compound, symmetry, system, functional, remark, result, measured
WZ aluminum arsenide, -, -, DFT (LDA), without LO-TO splitting, highest zone-center phonon frequency 363 cm-1, "AlAs (zinc blende, F-43m): highest zone-centre phonon = 363 cm⁻¹ (Raman)"
Sn3GeSSe7, -, sheet, DFT (PBEsol), -, lattice constant a 3.725 Å; lattice constant b 12.88 Å; mean distance to the nearest neighbour 2.609 Å; height between the outermost atoms 3.302 Å, -
zinc-blende boron phosphide, -, "-3% uniaxial deformation along [110], cell otherwise fixed", GFN1-xTB (tight binding), -, lowest optical phonon at the zone centre (negative if imaginary) 795.9 cm⁻¹, -
AuIn₂Sb₂, #164, external pressure of 2 GPa, DFT (PBE), -, density of states within about 0.2 eV of the Fermi level 0.541 states/eV per atom, -
HfTaC₂, #123, -, LDA (VWN), -, density of states within about 0.2 eV of the Fermi level 0.278 states/eV per atom; mean Fermi velocity 7.775 10⁵ m/s, -
IrCo₂NiGe₂, #115, cell parameters taken from IrPd₂NiGe₂, DFT (PBE), -, density of states within about 0.2 eV of the Fermi level 1.152 states/eV per atom; spin polarisation near the Fermi level -77.49 %; largest spin moment on one atom 1.450 μB, -
Ga₂AlN₃, #156, -, HSEsol, -, theoretical smallest direct gap 3.391 eV, "Ga2AlN3 (alloy, P63mc): band gap = 4.09 eV (film, photoluminescence peak)"
ordered CdSe₀.₇₅S₀.₂₅, #221, -, MACE-MPA-0 (machine-learned potential), -, volume 23.0 Å³/atom, -
MnPtCoPd, #99, -, vdW-DF-C09, not the ground state, net magnetic moment 1.59 μB/atom, -
cubic lanthanum aluminate, #221, +0.75% (001) biaxial strain, MACE-MPA-0+D3(BJ) (machine-learned potential), -, "energy relative to the unstrained cell 1.428 meV/atom; mean in-plane stress, positive in tension 2.765 GPa", -
VNbCN, #123, +1.2% (001) biaxial strain, PET-OMAD-S (machine-learned potential), -, volume 10.0 Å³/atom, -
In2GaBi3, Imm2, -, PBE+D3(BJ), -, theoretical band gap 0.00 eV, -
magnesium thioaluminate (MgAl₂S₄), #227, -, DFT (PBEsol), -, density 2.622 g/cm³; mean distance to the nearest neighbour 2.413 Å; lattice constant a 10.15 Å; mean distance from the Mg site to its 4 nearest neighbours 2.408 Å, -
beryllium carbide (Be₂C), #225, -1.5% [110] uniaxial strain, CHGNet 0.3.0 (machine-learned potential), -, "energy relative to the unstrained cell 0.138 meV/atom; uniaxial stress, positive in tension -0.453 GPa", -
Cr₃B₄, #71, +1.5% (100) biaxial strain, DFT (PBEsol), -, theoretical band gap 0.00 eV, "unstrained Cr3B4 (Immm): band gap = 0 eV (metallic, no gap)"
calcite-type strontium carbonate, -, -, DFT (r2SCAN), -, volume 14.5 Å³/atom, SrCO3 (Pnma): volume = 12.76 Å³/atom (diffraction)